At the rev-vdW-DF2 level, W4S3Te5 [Cm] shows a lattice constant a of 27.76 Å, a lattice constant b of 3.393 Å, a cell parameter along the c axis of 5.866 Å and a β angle of the conventional unit cell of 102.1 °. According to PBEsol, ε-Cu3Sn [Pmmn] has a lattice constant a of 4.266 Å, a lattice constant b of 5.396 Å, a cell parameter along the c axis of 4.813 Å, a volumetric mass density of 9.274 g/cc, a mean NN distance of 2.599 Å and a closest atom–atom distance of 2.567 Å. When it is measured, a = 4.32, b = 5.49, c = 4.74 Å (diffraction, on the paper's own axes) and the density is 8.9 g/cm³ (orthorhombic Cu3Ti type). At the r²SCAN level, Cl replacing O (site 3 of 4) in K6Si2O7 [P2_1/c] (1 out of 14) shows a lattice constant a of 6.665 Å, a lattice constant b of 9.023 Å, a cell parameter along the c axis of 11.18 Å, a mean separation between the doped site and its nearest neighbour (NN) of 2.357 Å and a relative change in volume per atom of 7.986 %. According to PBEsol, Au3CuIn2 [P4mm] has a lattice constant a of 3.521 Å, a cell parameter along the c axis of 8.571 Å, a volumetric mass density of 13.82 g/cc, a mean NN distance of 2.766 Å and a closest atom–atom distance of 2.693 Å.